Calculated properties

Formula; Space group; System; Theory; Remark; Result; measured
MoPt; P-6m2; -; WC; -; "density of states within about 0.2 eV of the Fermi energy 0.756 states/eV per atom; average vF 5.685 10⁵ m/s"; -
layered perovskite MoO4Sr2; I4/mmm; -; GGA-PBE; -; atomic volume 14.4 Å3/atom; -
AlCu2InO4; C2/m; (010)-plane biaxial strain: -0.5%; PBE+U+D3; doubtful; hole effective mass (harmonic mean over directions) 2.551 mₑ; -
AgKO; F-43m; -; WC; -; atomic volume 17.7 Å3/atom; AgKO (I-4m2): volume = 22.20 Å³/atom (diffraction)
C4Ge3Si; P-43m; (111)-plane biaxial strain: +1.5%; GGA-PBEsol; without LO-TO splitting; highest-frequency Γ mode without LO–TO splitting 756 cm⁻¹; -
Co3Cu2; C2/m; -0.8% biaxial strain in the (100) plane; GGA-PBEsol; -; "maximum first-shell Co–neighbour separation r_max 2.574 Å; out-of-plane strain normal to (100) 0.983 %"; -
CdCl2; P-3m1; -; PBE+D3(BJ); without LO-TO splitting; highest-frequency Γ mode without LO–TO splitting 225 cm⁻¹; -
ReS2Se2W; P-6m2; under an applied pressure of 2 GPa; LDA; -; atomic volume 17.8 Å3/atom; -
CoHf2Pt3Si4; P-4m2; (001)-plane biaxial strain: +4.5%; MACE-MPA-0 (machine-learned potential); -; atomic volume 15.9 Å3/atom; -
N2NbTi; Imma; -; SCAN; doubtful: it includes the strain energy of another functional's geometry; formation energy per atom -1.48 eV per atom; -
Br6CsTiTl; P3m1; -; GGA-PBEsol; -; "volumetric mass density 4.981 g/cm^3; average distance from each atom to its closest neighbor 2.704 Å; lattice constant a 7.309 Å; c lattice constant 6.229 Å; avg. 1NN shell distance (Br site) 2.501 Å"; -
Heusler MgNi2Sn; -; -; SevenNet-l3i5 (machine-learned potential); -; "Hill shear modulus 22.04 GPa; aggregate Young's modulus Y (VRH) 62.18 GPa; C11 123.3 GPa; C12 112.1 GPa; C44 49.78 GPa; polycrystalline Poisson's ratio ν (Hill average) 0.410"; -
ScInNb2S4Se4; -; sheet; GGA-PBE; -; "lattice constant a 7.166 Å; unit-cell edge length b 13.12 Å; average distance from each atom to its closest neighbor 2.506 Å; vertical distance between the top and bottom atoms 3.119 Å"; -
PtSi; P6_3mc; -; GGA-PBEsol; -; atomic volume 18.8 Å3/atom; PtSi (Pnma): volume = 14.95 Å³/atom (diffraction)
GeLi4O4; P-1; (001)-plane biaxial strain: +1%; GGA-PBEsol; -; "lattice constant a 5.186 Å; unit-cell edge length b 5.213 Å; c lattice constant 7.583 Å; volumetric mass density 3.049 g/cm^3; average distance from each atom to its closest neighbor 1.853 Å; minimum distance from Ge to its nearest neighbors 1.750 Å"; -
Co6TaW; P-6m2; (11-20)-plane biaxial strain: +1.5%; AM05; -; density of states within about 0.2 eV of the Fermi energy 1.014 states/eV per atom; -
AlN2Sc; C2/m; +3% equibiaxial strain in (001), other strain components zero; CHGNet 0.3.0 (machine-learned potential); -; "E_strained − E_unstrained 23.54 meV/atom; average of the two in-plane principal stresses (tension taken as positive) 11.79 GPa"; -
AgAuHgS4Si; I-4; -; PBEsol0; -; calculated band-gap energy 1.59 eV; -
NbPBr; P3m1; -; GGA-PBEsol; -; calculated band-gap energy 0.00 eV; -
BrCu; P6_3/mmc; -; GGA-PBEsol; -; calculated minimum vertical band gap 0.413 eV; BrCu (γ, F-43m): band gap = 3.08 eV (0 K, direct)
SrAl2HfO6; Imm2; -; GGA-PBE; -; formation energy per atom -2.99 eV per atom; -
BaO6SrV2; P-6m2; (0001)-layered antiferromagnetic order; GGA-PBEsol; -; calculated band-gap energy 0.00 eV; -
VNbO4; Pc; -0.8% biaxial strain in the (001) plane; r²SCAN; -; net spin moment 0.33 μB per atom; -
Hf3Si3N8; R3; -; PET-OMat-S (machine-learned potential); -; atomic volume 11.9 Å3/atom; -